Computed values

Sc5Pd4Au [P4/mmm] was studied in GGA-PBEsol, where its cell volume per atom equals 17.7 Å^3/atom.
Experiment gives Pd (Fm-3m) a volume of 14.71 Å³/atom (diffraction). Pd [Fm-3m] was studied in MEAM (force field), where its cell volume per atom equals 14.7 Å^3/atom.
SrCuAs [P4/nmm] was studied in SevenNet-l3i5 (machine-learned potential), where its cell volume per atom equals 22.3 Å^3/atom.
Within PET-OMAD-S (machine-learned potential), Ga3AlP2Sb2 [Cm] is found to have a cell volume per atom of 24.3 Å^3/atom.
Within rev-vdW-DF2, TaPt2Se5Te [Cm] is found to have a cell volume per atom of 22.4 Å^3/atom.
Within MS-B86bl, ZrFeOs2B2 [Cmmm] is found to have a cell volume per atom of 12.2 Å^3/atom.
La2AgAuGa4 [Amm2] was studied in HSE06, where its cell volume per atom equals 21.3 Å^3/atom.
inverse Heusler Fe2CoSi [F-43m] was studied in GGA-PBEsol, where its cell volume per atom equals 10.6 Å^3/atom.
Cs2AuBr7 [I4/mmm] was studied in PET-OMAD-S+D3(BJ) (machine-learned potential), where its cell volume per atom equals 33.2 Å^3/atom.
Within SevenNet-l3i5 (machine-learned potential), NbAl4 [Cm] is found to have a cell volume per atom of 17.0 Å^3/atom.
Within SevenNet-0 (machine-learned potential), CoPTe [Pbca] is found to have a cell volume per atom of 16.7 Å^3/atom.
Hf5ScRu4Ga2 [I4/mmm] was studied in r2SCAN+SOC, where its cell volume per atom equals 17.2 Å^3/atom.
Within GGA-PBEsol, MoPtNi6 [Fmmm] is found to have a cell volume per atom of 11.6 Å^3/atom.
Within SevenNet-l3i5 (machine-learned potential), TiVO4 [P2_1/m] is found to have a cell volume per atom of 16.9 Å^3/atom.
Within r²SCAN, Ca2Sn2SeS3 [I4/mmm] is found to have a cell volume per atom of 24.7 Å^3/atom.
Within r²SCAN, In3Se2S2 [C2/m] is found to have a cell volume per atom of 24.0 Å^3/atom.
Within PET-MAD-S 1.6 (machine-learned potential), Ag2InSbSe4 [Aem2] is found to have a cell volume per atom of 28.5 Å^3/atom.
Within r²SCAN, ScNbPt2Sn2 [Pmn2_1] is found to have a cell volume per atom of 20.8 Å^3/atom.
CaZn3In4N4 [I4mm] was studied in PET-OMAD-S (machine-learned potential) (remark: doubtful: it relaxed to a cell whose proportions differ from the given one's by over 8%), where its cell volume per atom equals 15.6 Å^3/atom.
AlGaP2S6Se2 [P1] was studied in r²SCAN, where its cell volume per atom equals 23.7 Å^3/atom.
TiNb2Si6 [C222] was studied in PET-OMat-S (machine-learned potential), where its cell volume per atom equals 14.6 Å^3/atom.
MgPt2Si2 [C2/m] was studied in r2SCAN+SOC, where its cell volume per atom equals 16.4 Å^3/atom.
Within HSE06+D3, Zr4I8Br3Cl [Cm] is found to have a cell volume per atom of 38.7 Å^3/atom.
Within GGA-PBEsol, Cu2ScAlS2Se2 [C2] is found to have a cell volume per atom of 20.7 Å^3/atom.